Calculated properties

Ca$_{2}$W$_{2}$N$_{5}$ (C2/m) by DFT-PBEsol -> compression modulus 133 GPa
Nb$_{2}$W$_{2}$S$_{7}$Se (P1), point defect Se$_\text{W}^{×}$ (next to 5 S and 1 Se), supercell size: 24 atoms by HSE06+D3(BJ) -> DOS within ~0.4 eV of E$_{F}$ 0.219 states/eV per atom
Rh$_{2}$Co$_{5}$ (R$\bar{3}$m) by PBEsol+DMFT -> largest screened d-shell local moment in the paramagnetic phase 0.784 μ_B, largest instantaneous d-shell moment m$_{inst}$ 1.645 μ_B
arsenic triselenide (As$_{2}$Se$_{3}$), sheet by rSCAN -> VBM depth below vacuum 5.3 eV
MoSi2-type Ti$_{2}$Pd, point defect Zr$_\text{Ti}$, 1 out of 18 by DFT-HSE06 -> substitutional energy 0.2 eV
wurtzite aluminum antimonide by DFT-HSE06 -> average volume per atom 29 Å³ per atom; vs lab value: AlSb (F-43m): volume = 28.86 Å³/atom (diffraction)
YbPtGe (Pnma), (010) surface, 4.4 Å film by DFT-PBEsol -> surface energy γ 1.3 J/m^2
Mg$_{3}$RhGa$_{2}$(010) slab (Immm), 8.8 Å thick film by r²SCAN+SOC -> work function Φ 4.2 eV